Computed values

Task: estimate the DFT (PBE) result for AgCuCl2 (P3m1) (-1.2% biaxial strain in the (0001) plane).
Answer: calculated minimum direct band gap 0.323 eV

Q: What does r²SCAN+rVV10 give for Ti2CS2 (I4/mmm) (+0.5% biaxial strain in the (001) plane)?
A: The calculated energy band gap is 0.00 eV.

Task: estimate the PET-OMat-S (machine-learned potential) result for NbW2TiO8 (Cmmm, orthorhombic) (remark: doubtful: it relaxed to a cell whose proportions differ from the given one's by over 8%; without LO-TO splitting).
Answer: highest phonon wavenumber at q = 0 (without LO–TO splitting) 704 1/cm

Task: estimate the DFT (PBE) result for TlO4Cl (F-43m, cubic) (+2.25% biaxial strain in (110), no Poisson relaxation) (remark: doubtful).
Answer: directional harmonic mean hole mass ⟨1/mh*⟩⁻¹ 3.750 m_e

Q: What does DFT (PBEsol) give for Zr3Si3N8 (R3, rhombohedral)?
A: The effective mass of electrons is 1.04 m_e.

Task: estimate the PBE+D3(BJ) result for Cs2SnPbCl3Br3 (Pm) (at 4.5 GPa).
Answer: volume 30.4 Å³/atom

Q: What does PET-OMat-S (machine-learned potential) give for RbScHf2O6 (Amm2, orthorhombic) (under 5 GPa pressure)?
A: The volume is 13.7 Å³/atom.

Q: What does SevenNet-0 (machine-learned potential) give for ordered Hf0.25Zr0.75Si (Pm, monoclinic)?
A: The lowest zone-center optical phonon frequency (negative if imaginary) is 97.67 1/cm.

In experiments on unstrained SiO2 (C2221), the volume is 15.08 Å³/atom (diffraction).
Task: estimate the PET-OMAD-S (machine-learned potential) result for orthorhombic tridymite (silicon dioxide) (C2221, orthorhombic) ((100) in-plane biaxial strain of +3%).
Answer: volume 16.6 Å³/atom

Q: What does DFT (PBE) give for SrBiO2I (Cmcm, orthorhombic) (+1% biaxial strain in (010), no Poisson relaxation)?
A: The E(ε) − E(0) is 1.777 meV per atom and the average in-plane stress (tensile positive) is 1.156 GPa.

Experimentally, GaTe (monoclinic layered, C2/m) has a band gap of 1.66 eV (photoluminescence).
Task: estimate the HSE06@PBE result for gallium(II) telluride (P63mc, hexagonal).
Answer: calculated energy band gap 0.55 eV

Task: estimate the PW91 result for IrNi7Si8 (Cm, monoclinic) (under 6 GPa pressure).
Answer: N(E) within ~0.4 eV of EF 0.275 states/eV per atom

Task: estimate the WC result for MnVAsP (P3m1, trigonal) (under 6 GPa pressure).
Answer: net magnetization 0.35 μB per atom

Q: What does SevenNet-0 (machine-learned potential) give for ordered Sc0.5Ga0.5N (P4/mmm, tetragonal) (under 6 GPa pressure)?
A: The G_Hill is 138.3 GPa, the Hill-averaged Young's modulus is 349.5 GPa, the C11 is 444.4 GPa, the C12 is 151.5 GPa, the C13 is 145.0 GPa and the C33 is 445.6 GPa.

Q: What does rVV10 give for SnTiS2Se2 (P3m1, trigonal) ((0001) in-plane biaxial strain of -0.5%)?
A: The E(ε) − E(0) is 0.492 meV per atom and the average in-plane stress (tensile positive) is -0.675 GPa.

Task: estimate the rev-vdW-DF2 result for CdBi4Te7 (P-3m1) (at 4 GPa) (remark: doubtful: the gap is so narrow that the bands may be crossed or inverted).
Answer: calculated minimum direct band gap 0.294 eV